Simulation summary

At the PET-OMAD-S (machine-learned potential) level, InGaAlN3 in No. 9 (+1.6% strain along [010], no Poisson relaxation) shows a ΔE vs. the undeformed cell of 2.807 meV atom⁻¹ and a uniaxial stress (tension positive) of 4.539 GPa. According to PBEsol, Cu6GaSn in No. 25 (biaxially strained by +1.6% in the (001) plane) has a maximum first-shell Sn–neighbour separation r_max of 2.712 angstrom and a lattice strain perpendicular to the (001) planes of -1.702 %. At the GFN1-xTB (tight binding) level, Ga6N5P in No. 156 shows a V/N of 14.7 Å³ per atom. According to PBEsol, NiZnGa2 in No. 164 (at 4 GPa) has a minimum optical phonon frequency ω_min at the Γ point (imaginary modes negative) of 138.1 1/cm. At the LDA level, Ni2PCl in No. 99 shows a density of states within about 0.4 eV of the Fermi energy of 0.762 states/eV per atom. At the LDA level, YScO3 (yttrium scandate) in No. 167 shows a heat of formation of -3.86 eV atom⁻¹. At the SCAN level, Mo2FeB2 (molybdenum iron boride) in No. 127 shows a density of states within about 0.2 eV of the Fermi energy of 0.462 states/eV per atom, an electron spin polarization in an energy window around E_F of 1.80 % and a largest atomic spin magnetic moment of 2.051 μB. According to rev-vdW-DF2, TiReS3Se in No. 156 (at 3 GPa) has a density of states within about 0.2 eV of the Fermi energy of 0.706 states/eV per atom. At the PBE+U level, AgNiRhF6 in No. 102 shows a largest atomic spin magnetic moment of 1.850 μB. At the rev-vdW-DF2 level, a sheet of Ti2SSe3 shows an electron work function of 5.47 eV. At the PBE level, BaRuO2S in No. 123 shows a density of states within about 0.2 eV of the Fermi energy of 0.625 states/eV per atom and an electron spin polarization in an energy window around E_F of 0.21 %. At the PBEsol level, Ti2Sn in No. 194 (at 7.5 GPa) shows a V/N of 16.7 Å³ per atom. In experiments on Ti2Sn (P63/mmc) at ambient pressure, the volume is 17.81 Å³/atom (diffraction). According to r2SCAN, titania-II has a calculated minimum direct band gap of 3.081 eV. As measured, TiO2 (anatase, I41/amd) has a smallest direct gap of 3.98 eV (experiment quoted from earlier work). At the HSE06 level, an isolated sheet of ordered WTe0.5Se1.5 (remark: doubtful) shows an ionization energy of 5.56 eV. According to PET-OMat-S (machine-learned potential), MgZnMo2O8 in No. 3 has a V/N of 11.3 Å³ per atom. At the PBE0@PBE level, WMoO4 in Cm shows a calculated minimum direct band gap of 2.820 eV.